Simulation summary

Calculations on CrNiTe2 (space group P-3m1) with AM05 yield a net magnetic moment of 0.66 μB per atom.
Calculations on K2CuCl4 (space group P4/mmm) (on the lattice of K2PdCl4) with optB88-vdW yield a net magnetic moment of 0.14 μB per atom.
Calculations on MnCoSi2O6 (space group C2/c) with PBE+U yield a net magnetic moment of 0.00 μB per atom.
With vdW-DF-C09, we obtain for orthorhombic CoMn₇ (space group Pmmm) a net magnetic moment of 0.08 μB per atom.
With PBEsol, we obtain for rhombohedral InPNi₂O₆ (space group R3) a net magnetic moment of 0.00 μB per atom.
Calculations on rhombohedral silver chromium diselenide (AgCrSe₂) (space group R3m) (+1% biaxial strain in (0001), no Poisson relaxation) with PBE+U yield a net magnetic moment of 0.75 μB per atom. As measured, unstrained AgCrSe2 (hexagonal delafossite-type, polar R3m) has a saturation moment per atom of 0.7 μB (single crystal, in a saturating field, pulsed-field magnetization).
Calculations on tetragonal ZnMnTe₂ (space group P4̄m2) with LDA (remark: not the ground state) yield a net magnetic moment of 1.21 μB per atom.
Calculations on L12 Cu₃Fe with LDA (remark: not the ground state) yield a net magnetic moment of 0.64 μB per atom.
With r2SCAN, we obtain for monoclinic Ti₇MnK₃O₁₇ (space group Cm) a net magnetic moment of 0.14 μB per atom.
With LDA, we obtain for orthorhombic CuAgO₄ (space group Imma) (uniaxially strained by -2% along [010]) a net magnetic moment of 0.00 μB per atom.
Calculations on orthorhombic PtCoFe₂ (space group Pmmm) with SCAN yield a net magnetic moment of 2.01 μB per atom.
Calculations on Mn2ZnTe3 (space group P-3m1) (-0.5% uniaxial strain along [0001]) with PBE yield a net magnetic moment of 1.38 μB per atom.
Calculations on tetragonal VMgSrO₄ (space group I4mm) with r2SCAN yield a net magnetic moment of 0.14 μB per atom.
Calculations on trigonal MnCrP₂ (space group P3̄m1) with revPBE yield a net magnetic moment of 0.34 μB per atom.
With PBE+D3(BJ), we obtain for trigonal ReMo₂S₅Se (space group P3m1) a net magnetic moment of 0.06 μB per atom.
With LDA, we obtain for monoclinic ReSnSe₄ (space group P2/m) (remark: doubtful) a net magnetic moment of 0.07 μB per atom.